* Zn5Te2SSe2 in P1, P1 configuration, 61% heteroatomic pairs: r2SCAN volume 24.2 Å³ per atom
* C2H2Cl4 in P21/c: r2SCAN+rVV10 volume 16.9 Å³ per atom [measured: volume 18.25 Å³/atom (150 K, diffraction)]
* NbO2 (niobium dioxide) in Pbca: MACE-MPA-0 (machine-learned potential) volume 11.3 Å³ per atom [measured: NbO2 (I41/a): volume 11.71 Å³/atom (diffraction)]
* V2Al in Cmcm: PET-OMat-S (machine-learned potential) volume 14.0 Å³ per atom
* Bi2O2Se (bismuth oxyselenide) in I4/mmm: N12 volume 18.3 Å³ per atom [measured: volume 18.49 Å³/atom (diffraction)]
* Sc3PtNi2 in P4/mmm: HSE06 volume 16.4 Å³ per atom
* Sc3CoGa3Ge2 in P-62m, uniaxially strained by +0.75% along [1-100]: r2SCAN+rVV10 volume 16.6 Å³ per atom
* Ni2Ag2In5Bi in P3m1, ε_biax = +1.5% in the (0001) plane: PBEsol volume 20.8 Å³ per atom
* Au2CdGeS4 in Pmn21, ε_biax = +0.8% in the (100) plane: PET-OMat-S (machine-learned potential) volume 25.5 Å³ per atom
* HfMoSe4 in P-3m1: vdW-DF3-opt2 volume 22.1 Å³ per atom
* C4Cl4S3 in P-1, at 1.5 GPa: r2SCAN+D3(BJ) volume 18.8 Å³ per atom [measured: C4Cl4S3 (P-1) at ambient pressure: volume 21.18 Å³/atom (180 K, diffraction)]
* TiNb3CN3 in P3m1, uniaxially strained by -2.4% along [11-20]: PET-MAD-S 1.6 (machine-learned potential) volume 10.7 Å³ per atom
* BI3 in P63/m, at 2 GPa: LDA volume 30.3 Å³ per atom [measured: BI3 (P63/m) at ambient pressure: volume 38.96 Å³/atom (diffraction)]
* Cu2HgSnTe4 in I-42m, ε_biax = +3% in the (100) plane: PBEsol volume 30.1 Å³ per atom
* C2H2N2S2 in Pbca, under 4.5 GPa: rVV10 volume 11.6 Å³ per atom [measured: C2H2N2S2 (Pbca) at ambient pressure: volume 14.53 Å³/atom (296 K, diffraction)]
* Sc4Si2N in I4/mmm: PET-OMat-S (machine-learned potential) volume 18.2 Å³ per atom
* PdPt4 in C2/m: r2SCAN volume 15.2 Å³ per atom
* FrKNaAuTe2 in P3m1: PET-MAD-S 1.6 (machine-learned potential) volume 36.1 Å³ per atom
* C9H5N in P-1, under 1.5 GPa: PET-MAD-S 1.6+D3(BJ) (machine-learned potential) volume 9.8 Å³ per atom [measured: C9H5N (P-1) at ambient pressure: volume 11.57 Å³/atom (173 K, diffraction)]
* Ni3S in C2/m, under 5 GPa: SOGGA volume 11.0 Å³ per atom
* Y2MnCo3 in R-3m: PET-OMat-S (machine-learned potential) volume 15.5 Å³ per atom
* carbon dioxide phase III, under 4 GPa: r2SCAN+D3(BJ) volume 11.4 Å³ per atom [measured: CO2 (Pa-3) at ambient pressure: volume 14.82 Å³/atom (150 K, diffraction)]
* Nb2VSiGe5 in C2: PET-MAD-S 1.6 (machine-learned potential) volume 15.3 Å³ per atom
* FeCo3Si2 in C2/m, under 10 GPa: PBEsol volume 10.1 Å³ per atom